{"formula": "monocalcium silicate (CaSiO3)", "sg": "Imma, orthorhombic", "measured": "CaSiO3 (P-1): volume 13.23 Å³/atom (diffraction)", "xc": "HSE06 hybrid DFT", "atomic volume [Å³/atom]": 9.1}
{"formula": "Tl3(CO3)F", "sg": "P63/m, hexagonal", "xc": "HSE06 hybrid DFT", "calculated band gap Eg [eV]": 3.48}
{"formula": "LaCuZnP2", "sg": "P3m1, trigonal", "xc": "r2SCAN meta-GGA", "calculated band gap Eg [eV]": 0.26}
{"formula": "inverse perovskite Ba3PbO(110) surface", "sg": "Pm-3m, cubic", "xc": "r2SCAN+rVV10", "work function Φ [eV]": 1.84}
{"formula": "In2SbAs", "sg": "P-4m2, tetragonal", "xc": "r2SCAN+rVV10", "elongation of the Wulff shape": 1, "flatness of the equilibrium crystal shape": 1, "percentage area of the main crystallographic form in the equilibrium habit [%]": 64, "average surface energy γ_avg of the Wulff particle [J/m^2]": 0.597, "nanoparticle formation energy (size 5 nm) [eV per atom]": -0.106, "Wadell sphericity of the Wulff polyhedron": 0.92}
{"formula": "Ti5VC3", "sg": "C2/m", "case": "(001) surface", "xc": "r2SCAN meta-GGA", "work function Φ [eV]": 4.20}
{"formula": "Cu2MgSnTe4", "sg": "I-42m, tetragonal", "xc": "an optimally tuned hybrid (PBE-based)", "optimally tuned short-range exact-exchange fraction [%]": 33.0, "spread of the Wannier function used for tuning [Å²]": 3.06}
{"formula": "CaHg2Te3", "sg": "Cc", "xc": "r2SCAN+rVV10", "total magnetic moment per atom [Bohr magnetons per atom]": 0.00}
{"formula": "Cd7ZnTe8", "sg": "F-43m, cubic", "xc": "r2SCAN+rVV10", "theoretical density [g/cc]": 5.72, "signed distance to the hull of all other phases (positive above) [meV per atom]": 7, "E_coh [eV per atom]": 2.43}
{"formula": "Zn3Te2Se(010) surface", "sg": "Cc, monoclinic", "xc": "r2SCAN meta-GGA", "remark": "on (010), nearest to Te and Zn", "r2SCAN H2(g) dissociative chemisorption barrier [eV]": 1.145, "r2SCAN energy of H2 fragments coadsorbed on neighboring sites [eV]": 1.06, "r2SCAN transition-state energy for H2 dissociation [eV]": 1.14}
{"formula": "Pb15NiS48", "sg": "P1, triclinic", "xc": "r2SCAN+rVV10", "formation energy per atom [eV per atom]": -0.24}
{"formula": "ZrWSi", "sg": "Pnma", "xc": "r2SCAN meta-GGA", "root-mean-square band velocity at EF [10⁵ m/s]": 4.15, "plasma energy along the a direction [eV]": 3.59, "Drude plasma frequency for E ∥ b [eV]": 2.70, "ħω_p,c [eV]": 3.12}
{"formula": "lanthanum aluminium oxide (LaAlO3)", "sg": "Imma, orthorhombic", "measured": "LaAlO3 (pseudocubic perovskite, R-3c): density 6.51 g/cm³ (single crystal, 298 K)", "xc": "r2SCAN meta-GGA", "theoretical density [g/cc]": 6.51, "signed distance to the hull of all other phases (positive above) [meV per atom]": -69, "E_coh [eV per atom]": 6.83}
{"formula": "NiIr3", "sg": "I4/mmm, tetragonal", "xc": "r2SCAN meta-GGA", "total magnetic moment per atom [Bohr magnetons per atom]": 0.32}
{"formula": "Zn2CoTeO6", "sg": "C2/c", "xc": "r2SCAN+U", "modulus of elasticity in shear [GPa]": 57, "elastic modulus [GPa]": 149}
{"formula": "Ti5Al2(31-1) surface", "sg": "C2/m, monoclinic", "xc": "r2SCAN meta-GGA", "work function Φ [eV]": 4.33}
{"formula": "Ba15CdZr12Ti4O48", "sg": "Cm, monoclinic", "xc": "r2SCANh", "total magnetic moment per atom [Bohr magnetons per atom]": 0.00}
{"formula": "Mg2VN3", "sg": "Cc, monoclinic", "xc": "r2SCAN meta-GGA", "total magnetic moment per atom [Bohr magnetons per atom]": 0.00}
{"formula": "K2Bi8Se13(20-1) surface", "sg": "C2/m, monoclinic", "xc": "r2SCAN meta-GGA", "IP [eV]": 5.22}
{"formula": "antiperovskite Ca3PbO", "sg": "Pm-3m", "xc": "r2SCAN meta-GGA", "formation energy per atom [eV per atom]": -1.76}
{"formula": "Rh2GaGe2(02-21) surface", "sg": "P-3m1, trigonal", "xc": "r2SCAN meta-GGA", "work function Φ [eV]": 4.46}
{"formula": "Sc3ZrO6(110) surface", "sg": "Ia-3, cubic", "xc": "r2SCAN+rVV10", "surface energy per unit area [J/m^2]": 1.41}
{"formula": "NiSnP(100) surface", "sg": "P21/c, monoclinic", "case": "treated as non-magnetic", "xc": "r2SCAN meta-GGA", "work function Φ [eV]": 4.05}
{"formula": "NbVO5(001) surface", "sg": "P4/nmm, tetragonal", "xc": "r2SCAN meta-GGA", "surface energy per unit area [J/m^2]": 0.34}
{"formula": "V15AgC8", "sg": "Cm", "xc": "r2SCAN meta-GGA", "atomic volume [Å³/atom]": 11.0}
{"formula": "ZrGeTe(001) surface", "sg": "P4/nmm, tetragonal", "xc": "r2SCAN meta-GGA", "remark": "on (001), next to Te and Zr", "r2SCAN H2(g) dissociative chemisorption barrier [eV]": 1.959, "r2SCAN transition-state energy for H2 dissociation [eV]": 1.96}
{"formula": "Sc3CuN", "sg": "Imma", "xc": "r2SCAN meta-GGA", "total magnetic moment per atom [Bohr magnetons per atom]": 0.00}
{"formula": "Sn3Te2Se", "sg": "P-3m1, trigonal", "xc": "r2SCAN+rVV10", "total magnetic moment per atom [Bohr magnetons per atom]": 0.00}
{"formula": "Ta3Nb", "sg": "Fm-3m", "xc": "r2SCAN meta-GGA", "modulus of elasticity in shear [GPa]": 58, "elastic modulus [GPa]": 158}
{"formula": "Cd5TeSe4", "sg": "I-4", "xc": "r2SCAN+rVV10", "total magnetic moment per atom [Bohr magnetons per atom]": 0.00}
{"formula": "Mg15ZrSi16O48(021) surface", "sg": "Cmm2, orthorhombic", "xc": "r2SCAN meta-GGA", "remark": "may be polar", "surface energy per unit area [J/m^2]": 1.03}
{"formula": "Mg2NbN3", "sg": "C2/m, monoclinic", "case": "ion: Cu, by: interstitial, directions: 1", "xc": "HSE06 (on a learned potential's structures, which DFT didn't relax again where its forces were small, with any size correction from that potential's own relaxations, and in HSE06's lattice)", "lowest barrier to long-range interstitial Cu migration with the HSE06 hybrid functional [eV]": 0.705}